Simulation summary

We ran r²SCAN+U+rVV10 on Sn2VO5 in Cc (remark: the magnetic order is undecided) and found that its magnetic moment is 0.36 Bohr magnetons per atom. When CaSO4 in Cm is calculated with DFT-r2SCAN, the calculated energy band gap is 5.68 eV. When Fe5GeSi4 in P2_12_12_1 is calculated with DFT-r2SCAN, the elastic shear modulus is 122 GPa and the Young's modulus E is 300 GPa. When CuNi3O6 (copper nickel oxide) in Cmmm is calculated with DFT-r2SCAN, the mean atomic volume is 9.1 Å³/atom. We ran DFT-r2SCAN on MgScZrN3 (magnesium scandium zirconium nitride) in Cmcm and found that its bulk elastic modulus is 202 GPa. When the (1 1 -1) surface plane of RbCdInBi2 intermetallic in P2_1/m is calculated with r²SCAN+rVV10, the E_surf is 0.33 J/m2. When Ca3LaAlAs4 in Pcca is calculated with DFT-r2SCAN, the magnetic moment is 0.00 Bohr magnetons per atom. When Li2Cu4AuAsCl in P4/nmm is calculated with DFT-HSE06, the calculated energy band gap is 0.00 eV. Measurements on VB (Cmcm) find a density of 5.62 g/cm³ (X-ray density). When CrB-type vanadium monoboride is calculated with DFT-r2SCAN, the density is 5.72 g/cm3, the decomposition energy (negative if stable) is -56 meV atom⁻¹, the cohesive energy per atom is 6.35 eV atom⁻¹ and the density of states at the Fermi level is 0.28 per eV per atom. We ran r²SCAN+rVV10 on CoPtGa2Te6 (cobalt platinum gallium telluride) in P-31m and found that its density is 7.65 g/cm3, its decomposition energy (negative if stable) is 164 meV atom⁻¹, its cohesive energy per atom is 3.42 eV atom⁻¹ and its density of states at the Fermi level is 0.11 per eV per atom. When Cu3InO3 in P2/c is calculated with r²SCAN+rVV10, the calculated energy band gap is 0.00 eV. Experiment gives SiC (F-43m) a band gap of 2.3 eV. We ran DFT-HSE06 on 3C-SiC in F-43m and found that its calculated energy band gap is 2.23 eV. When LiBiO2 in Fdd2 is calculated with DFT-HSE06, the calculated Eg^dir is 1.71 eV. We ran DFT-r2SCAN on the (0 0 1) surface plane of Cs3Au3Bi2 intermetallic in P2_1/m (remark: perhaps lowered by a distortion) and found that its E_surf is 0.16 J/m2. We ran r²SCAN+rVV10 on ZrIrS4 (zirconium iridium sulfide) in P2/m and found that its magnetic moment is 0.00 Bohr magnetons per atom. We ran DFT-r2SCAN on Zn2Ti3O8 (zinc titanium oxide) in P2_1 and found that its elastic shear modulus is 15 GPa and its Young's modulus E is 40 GPa. We ran DFT-PBEsol on Co3Ga2 intermetallic in R-3m and found that its density is 9.12 g/cm3, its decomposition energy (negative if stable) is 124 meV atom⁻¹ and its density of states at the Fermi level is 0.84 per eV per atom. We ran r²SCAN+rVV10 on AuZn2Bi intermetallic in P-3m1 and found that its magnetic moment is 0.00 Bohr magnetons per atom. We ran DFT-r2SCAN on Fe6C in P-31m and found that its magnetic moment is 2.21 Bohr magnetons per atom. We ran r²SCAN+rVV10 on Pb2PoS in R-3m and found that its heat of formation is -0.46 eV atom⁻¹. We ran HSEsol on Ir2WO6 in P42/mnm and found that its mean atomic volume is 10.6 Å³/atom. When CrIr2MoO10 (chromium iridium molybdenum oxide) in P1 is calculated with DFT-r2SCAN, the magnetic moment is 0.00 Bohr magnetons per atom. We ran the RPA on formation and cohesion (on r²SCAN's orbitals) on SrMn2P2 (strontium manganese phosphide) in P-3m1 and found that its E_coh (RPA) is 3.55 eV atom⁻¹. When MgPtMoO6 (magnesium platinum molybdenum oxide) in I4_1/amd is calculated with PET-MAD, harmonic, on a structure that the potential relaxed and DFT didn't, the lowest Γ-point optical phonon frequency from a machine-learned potential (negative if imaginary) is 48 cm^-1, the highest zone-centre mode wavenumber from an ML force field neglecting LO/TO splitting is 953 cm^-1, the lowest cell-doubling zone-boundary phonon frequency (MLIP, imaginary modes shown as negative) is 30 cm^-1, the imaginary soft-mode frequency from an ML potential (most negative value, 0 if none) is 0 cm^-1, the phonon ω_max (MLIP) is 953 cm^-1 and the MLIP-predicted mean phonon wavenumber is 386 cm^-1. When Cu3TcO4 (copper technetium oxide) in P-43m is calculated with r²SCAN+U, the calculated energy band gap is 0.18 eV. When Sr4CuO5 (strontium copper oxide) in Cmcm is calculated with DFT-r2SCAN, the density is 5.10 g/cm3, the decomposition energy (negative if stable) is 29 meV atom⁻¹ and the cohesive energy per atom is 5.08 eV atom⁻¹. We ran DFT-r2SCAN on Cu2MoO6 (copper molybdenum oxide) in P-1 and found that its heat of formation is -1.23 eV atom⁻¹. We ran DFT-r2SCAN on Mg5Se3S2 in R-3m and found that its magnetic moment is 0.00 Bohr magnetons per atom. In experiments on Sc3Si5 (AlB2 type, P6/mmm), the formation enthalpy is -569 kJ/mol (298 K). When Sc3Si5 in P-62m is calculated with the learned potential PET-MAD, at its own relaxed structure and not DFT's, the equilibrium volume predicted by a machine-learned interatomic potential is 16.81 Å³/atom, the formation energy from a machine learning potential at its own optimized geometries is -0.639 eV atom⁻¹ and the formation energy with respect to competing phases, with relaxations and energies from the same ML interatomic potential is 17 meV atom⁻¹. When Cu2RuO6 (copper ruthenium oxide) in P321 is calculated with DFT-r2SCAN, the mean atomic volume is 9.8 Å³/atom. When GaS2 (gallium sulfide) in Cc is calculated with r²SCAN+rVV10, the mean atomic volume is 22.3 Å³/atom. When the (0 1 0) surface plane of LaO(O2) in Cmcm is calculated with DFT-r2SCAN, the IP is 5.39 eV.